Simulation summary

Within DFT (PBEsol), Hf1 Mn3 Ti2 V6 (space group #71) is found to have a calculated E_gap of 0.00 eV.
bismuth selenochloride (space group #156) was studied in HSE06+D3 (remark: without LO-TO splitting), where its highest-frequency Γ mode without LO–TO splitting equals 197 cm⁻¹.
Mo1 N2 Zn1 (space group #186) was studied in r2SCAN+rVV10 (remark: doubtful: the gap is so narrow that the bands may be crossed or inverted), where its calculated E_gap equals 0.07 eV.
C1 N2 Nb1 W2 (space group #8) was studied in DFT (PBEsol), where its incompressibility equals 385 GPa.
Al9 Ta2 Ti1 (space group #69) was studied in DFT (PBEsol), where its volume per atom equals 15.6 Å³/atom.
Ba2 Co1 Cu2 Ir3 (space group #6) was studied in DFT (r2SCAN), where its volume per atom equals 22.4 Å³/atom.
Within DFT-LDA, Cd3As2O8 (space group P-1) is found to have a mh* (harmonic average over directions) of 1.698 m₀.
Ga2 In2 S3 Se1 (space group #160) was studied in rVV10, where its incompressibility equals 32 GPa.
Br6 Mn1 Na2 Sn1 (space group #146) was studied in PBEsol+SOC, where its net spin moment equals 0.50 Bohr magnetons per atom.
Within DFT (PBEsol), TiTa2Sb (space group Ama2) (remark: without LO-TO splitting) is found to have a highest-frequency Γ mode without LO–TO splitting of 276 cm⁻¹.
Br1 Ca1 I2 K1 (space group #1) was studied in DFT-LDA (remark: doubtful: it includes the strain energy of another functional's geometry), where its ΔE_mix vs. R-3 KCaBr3 and R-3 KCaI3 equals 7.004 meV atom⁻¹.
Pt1 Rh1 (space group #123) was studied in rSCAN, where its ΔEf equals -0.01 eV/atom.
NiCuGaAl (space group F-43m) was studied in SevenNet-l3i5 (machine-learned potential), where its ΔEf equals -0.35 eV/atom.
nitrogen (space group #15) was studied in HISS, where its calculated E_gap equals 10.75 eV. When N2 (Pa-3) is measured, the optical gap is 8.5 eV (film, 6 K, VUV absorption).
Within ωB97X, Cu1 Ga5 Te8 (space group #111) is found to have a calculated direct gap Eg,dir of 5.242 eV.
Within DFT (PBEsol), Rb2MgI3Cl (space group Immm) is found to have a volume per atom of 37.6 Å³/atom.